{"formula": "silver indium telluride", "sg": "P-4m2", "case": "under an applied pressure of 1.5 GPa", "xc": "DFT (PBE)", "lowest optical-branch frequency at the BZ center (negative for an imaginary mode) [1/cm]": 27.08}
{"formula": "GeSSe", "case": "2D form", "xc": "DFT-LDA", "remark": "without LO-TO splitting", "highest-frequency Γ mode without LO–TO splitting [1/cm]": 365}
{"formula": "HgMgSe2", "sg": "R3m", "xc": "PET-OMAD-S (machine-learned potential)", "atomic volume [Å³/atom]": 27.4}
{"formula": "AuCu3-type Pd3Mg", "xc": "LDA (VWN)+SOC", "remark": "doubtful", "average Fermi velocity [10⁵ m/s]": 3.399}
{"formula": "MnZnNa2F7", "sg": "Imma", "xc": "PBE+U", "net magnetic moment μ [μ_B/atom]": 0.36}
{"formula": "Al4PAs3", "sg": "Amm2", "case": "+1.5% biaxial strain in the (001) plane", "xc": "HSE06 hybrid DFT", "calculated electronic band gap [eV]": 1.98}
{"formula": "Ni2Pt4Ge3", "sg": "Amm2", "xc": "r2SCAN meta-GGA", "average DOS within approximately ±0.2 eV of the Fermi level [states/eV per atom]": 0.278}
{"formula": "BN", "case": "sheet, +1.5% biaxial strain in its plane", "xc": "MS2", "EA [eV]": 0.99}
{"formula": "hafnium silicate", "sg": "F-43m", "xc": "MACE-MPA-0 (machine-learned potential)", "shear modulus (VRH average) [GPa]": 20.44, "modulus of elasticity (Hill average) [GPa]": 57.65, "C11 [GPa]": 125.8, "C12 [GPa]": 97.02, "C44 [GPa]": 25.90, "isotropic Poisson ratio (VRH)": 0.410, "observed": "HfSiO4 (I41/amd): Young's modulus = 297 GPa (powder, nanoindentation)"}
{"formula": "Al7Tl", "sg": "R-3m", "xc": "PET-MAD-S 1.6 (machine-learned potential)", "remark": "without LO-TO splitting", "highest-frequency Γ mode without LO–TO splitting [1/cm]": 352}
{"formula": "antiperovskite InY3C", "case": "(110) in-plane biaxial strain of -1.2%", "xc": "r2SCAN meta-GGA", "lowest optical-branch frequency at the BZ center (negative for an imaginary mode) [1/cm]": 98.94}
{"formula": "Hf2NbTi3C6", "sg": "C2/m", "case": "-3.6% biaxial strain in the (001) plane", "xc": "SCAN", "average DOS within approximately ±0.4 eV of the Fermi level [states/eV per atom]": 0.187}
{"formula": "Al2InF9", "sg": "P4/mmm", "case": "under an applied pressure of 6 GPa", "xc": "mBJ", "electron effective mass [m_e]": 0.78}
{"formula": "Mo3TaCN", "sg": "Cm", "xc": "r2SCAN meta-GGA", "average DOS within approximately ±0.2 eV of the Fermi level [states/eV per atom]": 0.518}
{"formula": "Ga2AlSb3", "sg": "P3m1", "xc": "r2SCAN meta-GGA", "calculated minimum direct energy gap [eV]": 0.556}
{"formula": "spinel GeFe2O4", "case": "ferromagnetic", "xc": "r2SCAN meta-GGA", "net magnetic moment μ [μ_B/atom]": 1.14}
{"formula": "TiMn5Sn2", "sg": "Amm2", "case": "-1.5% biaxial strain in the (100) plane", "xc": "DFT (PBE)", "remark": "doubtful", "lattice parameter a [Å]": 4.422, "b-axis length [Å]": 5.639, "length of lattice vector c [Å]": 9.181, "density ρ [g/cm^3]": 8.123, "average distance from each atom to its closest neighbor [Å]": 2.521, "shortest Ti nearest-neighbour distance [Å]": 2.457}
{"formula": "SnTiSr2O6", "sg": "I4/m", "case": "at the lattice parameters of Sr2ZrSnO6", "xc": "r2SCAN meta-GGA", "calculated electronic band gap [eV]": 2.77}
{"formula": "HfCr2CN2", "sg": "I4/mmm", "xc": "DFT (PBE)", "remark": "not the ground state", "lattice parameter a [Å]": 3.124, "length of lattice vector c [Å]": 12.69, "density ρ [g/cm^3]": 8.650, "average distance from each atom to its closest neighbor [Å]": 2.052, "shortest N nearest-neighbour distance [Å]": 1.991, "maximum first-shell bond length around nitrogen [Å]": 2.211}
{"formula": "zirconia", "sg": "Pca21", "xc": "r2SCAN+rVV10", "directional harmonic mean hole mass ⟨1/m_h*⟩⁻¹ [m_e]": 1.998}
{"formula": "MoWSe2Te2", "sg": "P-6m2", "xc": "DFT-LDA", "remark": "doubtful: it includes the strain energy of another functional's geometry", "formation energy from the elements [eV/atom]": -0.38}
{"formula": "W2SSe3", "sg": "P3m1", "xc": "GW (G0W0 from PBE)", "calculated electronic band gap [eV]": 1.11}
{"formula": "SnSi3O8", "sg": "C2/m", "xc": "DFT (PBE)", "calculated electronic band gap [eV]": 3.05}
{"formula": "SrH2", "sg": "Fm-3m", "xc": "r2SCAN meta-GGA", "formation energy from the elements [eV/atom]": -0.63, "observed": "SrH2 (orthorhombic, Pnma): formation enthalpy = -180 kJ/mol"}
{"formula": "Mo2W2STe7", "sg": "Pm", "case": "-1% uniaxial strain parallel to [100]", "xc": "r2SCAN meta-GGA", "remark": "doubtful", "electron effective mass [m_e]": 0.53}
{"formula": "rutile germanium dioxide", "sg": "P42/mnm", "xc": "r2SCAN meta-GGA", "remark": "doubtful: it includes the strain energy of another functional's geometry", "relative energy E_rel (reference: P41212 structure) [meV per atom]": -99.89}
{"formula": "beta-germanium nitride", "sg": "P63/m", "case": "starting from the P63 structure", "xc": "DFT (PBEsol)", "remark": "without LO-TO splitting", "highest-frequency Γ mode without LO–TO splitting [1/cm]": 890, "observed": "Ge3N4 (Fd-3m): highest zone-centre phonon = 854 cm⁻¹ (polycrystal, Raman)"}
{"formula": "Zn4Se3Te", "sg": "Cm", "case": "+3% uniaxial strain parallel to [010]", "xc": "Stillinger-Weber (force field)", "strain-induced change in total energy [meV per atom]": 6.500, "applied uniaxial stress (σ > 0 for tension) [GPa]": 2.766}
{"formula": "alpha-bismuth ferrite", "case": "under an applied pressure of 8 GPa", "xc": "SCAN", "largest single-site spin moment (m_max) [μB]": 3.937, "observed": "BiFeO3 (R3c) at ambient pressure: ordered moment = 3.75 μB (for Fe)"}
{"formula": "alpha-titanium aluminum carbide 312", "case": "(0001) in-plane biaxial strain of -2%", "xc": "r2SCAN meta-GGA", "remark": "doubtful: the average over energy may be far from the value at the Fermi level itself, and can even change the other way", "average DOS within approximately ±0.4 eV of the Fermi level [states/eV per atom]": 0.309}
{"formula": "Al2ScYN4", "sg": "R-3m", "xc": "PET-MAD-S 1.6 (machine-learned potential)", "formation energy from the elements [eV/atom]": -1.61}
{"formula": "ZrMnO3", "sg": "R-3", "xc": "DFT (PBEsol)", "lattice parameter a [Å]": 5.394, "length of lattice vector c [Å]": 14.24, "density ρ [g/cm^3]": 5.391, "average distance from each atom to its closest neighbor [Å]": 2.053, "shortest Zr nearest-neighbour distance [Å]": 2.039, "maximum first-shell bond length around zirconium [Å]": 2.183}